First-principles data

1. Ni3Sn in P63/mmc: SOGGA formation enthalpy -0.27 eV/atom; vs observed: formation enthalpy = -0.243 eV per atom
2. Cd2 Ge1 Se6 Sn3 in C2/m, No. 12: HSE06 (remark: doubtful: it includes the strain energy of another functional's geometry) formation enthalpy -0.39 eV/atom
3. Al4 N1 P3 in R3m, No. 160: r2SCAN formation enthalpy -0.70 eV/atom
4. Fe$_2$Mn$_5$CoAl$_4$ intermetallic in I4mm, No. 107: BLYP (remark: doubtful: it includes the strain energy of another functional's geometry) formation enthalpy -0.16 eV/atom
5. Cd1 N2 Si1 in I$\bar{4}$2d, No. 122: PBEsol formation enthalpy -0.69 eV/atom
6. SrAuIn2Ge in I4mm: OFR2 formation enthalpy -0.53 eV/atom
7. iron cobalt telluride (Fe$_5$CoTe$_6$) in R$\bar{3}$, No. 148: HSE06 formation enthalpy -0.17 eV/atom
8. F2 O1 Se1 Y2 in R$\bar{3}$m, No. 166: SevenNet-l3i5 (machine-learned potential) formation enthalpy -3.36 eV/atom